75R-SiC: theory against experiment

Lattice constant a
- calculated, r2SCAN meta-GGA: 3.078 Å
- expt.: 3.073 Å (87R)
- expt.: 3.08 Å (87R)
- expt.: 3.079 Å (84R, hexagonal axes)

Volume
- calculated, r2SCAN meta-GGA: 10.33 Å³/atom
- calculated, MS-B86bl: 10.48 Å³/atom
- calculated, GFN1-xTB (tight binding): 11.29 Å³/atom
- calculated, PET-OMAD-S (machine-learned potential): 10.35 Å³/atom
- calculated, MEAM (force field): 10.35 Å³/atom
- expt.: 10.36 Å³/atom (diffraction)
- expt.: 10.34 Å³/atom (diffraction)

Density
- calculated, r2SCAN meta-GGA: 3.22 g/cm³
- expt.: 3.21 g/cm³ (75R)

Lattice constant c
- calculated, r2SCAN meta-GGA: 188.9 Å
- expt.: 211.4 Å (84R)
- expt.: 188.9 Å (75R)
- expt.: 218.657 Å (87R, hexagonal axes)
- expt.: 219.1 Å (87R)